Calculated properties

When Al2O3 (θ, C2/m) at ambient pressure is measured, the band gap is 7.4 eV. DD-r2SCANH predicts that theta-Al2O3 (under an applied pressure of 4.5 GPa) has a theoretical bandgap of 8.7 eV.
PET-OMat-S (machine-learned potential) predicts that Ga2La2Te3Se (space group Pm) has a G_H of 30.28 GPa, a Hill-averaged Young's modulus of 75.38 GPa, a maximum zone-centre vibrational frequency of the computational cell of 183.0 1/cm, a mixing energy relative to LaGaSe2 and LaGaTe2 in the Pmc21 structure of 1.916 meV per atom, a Poisson's ratio (Hill) of 0.245 and a v_L (polycrystal) of 3.743 km s⁻¹.
r²SCAN predicts that CdSr2AsSb (space group Cmc21) ((010) plane strained biaxially by +1%) has a lowest zone-centre optic mode frequency (negative when imaginary) of 50.67 1/cm.
When SnCd2O4 (Pbam) is measured, the volume is 12.51 Å³/atom (diffraction). OFR2 predicts that SnCd2O4 (space group Pbam) has an average volume per atom of 13 Å³/atom.
r²SCAN predicts that Al6N5P (space group P31m) (+2.4% biaxial strain in (0001), no Poisson relaxation) has a ⟨d_NN⟩ of 1.955 Å, a minimum first-shell coordination distance d_min of Al of 1.903 Å and a maximum distance from Al to its first-shell neighbors of 2.037 Å.
PET-OMat-S (machine-learned potential) predicts that Li2CuRh3S6 (space group R-3) has a Debye characteristic temperature from elastic data of 301.9 K.
r²SCAN gives half-Heusler BiRhZr (cell parameters taken from ZrRhSb) a ⟨d_NN⟩ of 2.727 Å and a mean distance d_avg of the 4 nearest atoms from the Bi site of 2.727 Å.
rSCAN gives CuHf2Ge (space group P4/mmm) (remark: doubtful: it includes the strain energy of another functional's geometry) a formation energy per atom of -0.3 eV/atom.
PBEsol predicts that ZrSc2SrO6 (space group P-3m1) has an average volume per atom of 13 Å³/atom.
PBEsol+D3(BJ) predicts that GaCuBeTe3 (space group Cm) has a hole conductivity effective mass (directional harmonic mean) of 0.227 m_e.
PET-OMat-S (machine-learned potential) predicts that Al2CuNi3 (space group P3m1) has an elastic stiffness constant C44 of 55.24 GPa, a Poisson's ratio (Hill) of 0.329, a v_L (polycrystal) of 5.678 km s⁻¹, a transverse wave speed c_T in a polycrystalline solid of 2.865 km s⁻¹ and a Debye characteristic temperature from elastic data of 414.3 K.
rVV10 predicts that V3TaS4Se4 (space group P3m1) has a near-Fermi-level density of states (DOS, window half-width ≈ 0.4 eV) of 0.514 states/eV per atom, a spin polarization near the Fermi level of -21.88 %, a G_H of 22.72 GPa, a Hill-averaged Young's modulus of 58.66 GPa, an elastic stiffness constant C11 of 147.5 GPa and an elastic stiffness constant C12 of 48.79 GPa.